Calculated properties

Within DFT (r2SCAN), Ag$_{3}$Cu$_{2}$Pt$_{2}$ (space group Fmmm, no. 69) is found to have a density of states within about 0.4 eV of the Fermi level of 0.373 states/eV per atom and an energy of mixing from Ag3Cu4 and Ag3Pt4 in the I4/mmm structure of -91.98 meV/atom.
Al substituting for Ni in HfNi2Si2 (space group I4/mmm) (1 in 10) was studied in DFT-LDA (remark: doubtful: it includes the strain energy of another functional's geometry), where its substitution energy equals 1.09 eV.
Within r2SCAN+rVV10, a (10$\bar{1}$1)-oriented surface of V$_{6}$WO$_{12}$ (space group R$\bar{3}$, no. 148) (t$_{film}$ = 11.2 Å) is found to have a work function of 4.32 eV.
Within DFT (PBEsol), the (10-10) surface of Co2Pd (space group P-62m) (15.5 Å film) is found to have a work function of 4.68 eV.
Within hybrid DFT (HSE06), the (100) surface of BaSr8Ca4 (space group I4/m) (14.8 Å film) is found to have a density of states within about 0.2 eV of the Fermi level of 1.133 states/eV per atom.
Within hybrid DFT (HSE06), a (010)-oriented surface of MnNi$_{5}$ (space group Cmmm, no. 65) (t$_{film}$ = 15.7 Å) (remark: doubtful) is found to have a work function of 4.40 eV.
Mn substituting for Pt in PtAuAgZn (space group P4mm) (1 in 8) was studied in hybrid DFT (HSE06), where its density of states within about 0.4 eV of the Fermi level equals 0.243 states/eV per atom, its spin polarisation near the Fermi level equals -4.30 %, its net spin moment of the cell equals 4.581 μB and its largest spin moment on one atom equals 4.506 μB.
Within DFT (r2SCAN), Hg_Al in CoAlF₆ (space group R-3) (substitution level 1/4) (remark: doubtful: the smearing may have much effect on the result) is found to have a net spin moment of the cell of 16.83 μB.
Substitutional Ni on the In site (Ni$_{In}$) in wurtzite InP (space group P6$_{3}$mc, no. 186) (1 of 18 replaced) was studied in WC (remark: doubtful: the moment doesn't fit the electron count, so bands are partly filled on this k-mesh), where its calculated widest gap near the Fermi level equals 0.311 eV and its calculated gap between filled and empty levels equals 0.000 eV. In the lab, InP (P63mc) shows a band gap of 1.42 eV (nanostructure, 300 K, photoluminescence).
A two-dimensional crystal of BiSb$_{3}$Te$_{6}$ (space group Pm, no. 6) (thickness 1 layer) was studied in DFT-LDA, where its cleavage energy equals 0.25 J/m².
The (010) surface of Si3C2Ge (space group Cm) (9.3 Å film) was studied in hybrid DFT (HSE06), where its work function equals 4.50 eV.
Within r2SCAN+rVV10, a (001)-oriented surface of A15 Fe (t$_{film}$ = 9.4 Å) is found to have a calculated band gap of 0.00 eV. When bulk Fe (Im-3m) is measured, the band gap is 0 eV (a metal, no gap).
Within r2SCAN+SOC, La$_{3}$Pd$_{2}$CuIn$_{3}$ (space group P$\bar{6}$2m, no. 189) (remark: doubtful: it includes the strain energy of another functional's geometry) is found to have a formation energy of -0.77 eV per atom.
Within DFT (r2SCAN), substitutional Sn on the Zn site (Sn$_{Zn}$) in Sc$_{4}$Ru$_{2}$ZnGa (space group R$\bar{3}$m, no. 166) (1 of 4 replaced) is found to have a density of states within about 0.4 eV of the Fermi level of 0.499 states/eV per atom.
A neutral vacancy on the Ti sublattice (V$_{Ti}$) in ZrTi$_{2}$TaGe$_{2}$ (space group P4mm, no. 99) (24-site supercell) was studied in vdW-DF-C09, where its density of states within about 0.4 eV of the Fermi level equals 0.766 states/eV per atom.
Within DFT (r2SCAN), the (100) surface of Mg3Ir2Cu (space group Cmmm) (6.4 Å film) is found to have a mean distance to the nearest neighbour of 2.598 Å, a distance between the film's outermost nuclei of 5.357 Å and a shortest distance between two atoms of 2.494 Å.
In$_{3}$Au$_{6}$BiSb$_{2}$ (space group Cm, no. 8) was studied in SevenNet-l3i5 (machine-learned potential), where its formation energy equals -0.11 eV per atom.
Within PET-OMat-S (machine-learned potential), Mg$_{3}$PdZn (space group C2/m, no. 12) is found to have a formation energy of -0.34 eV per atom.
The (100) surface of Si2CGe (space group Fmm2) (7.0 Å film) was studied in DFT (PBEsol), where its ionization energy equals 4.95 eV.
Within DFT (r2SCAN), La4SSe5 (space group Immm) is found to have a calculated band gap of 1.01 eV.
Within PBEsol+D3(BJ), a (100)-oriented surface of SrO$_{2}$ (space group Immm, no. 71) (t$_{film}$ = 10.5 Å) is found to have an ionization energy of 3.12 eV.
Within DFT (r2SCAN), a (11$\bar{2}$0)-oriented surface of K$_{4}$BeP$_{2}$ (space group R$\bar{3}$m, no. 166) (t$_{film}$ = 8.3 Å) is found to have a calculated band gap of 0.62 eV.
Within HSEsol, V$_{2}$Mo$_{3}$Cr$_{4}$ (space group P$\bar{3}$m1, no. 164) is found to have a calculated band gap of 0.00 eV.
Within hybrid DFT (HSE06), the (110) surface of CoPtNi2Al2 (space group P4mm) (8.0 Å film) (remark: doubtful: it includes the strain energy of another functional's geometry) is found to have a surface energy of 1.66 J/m².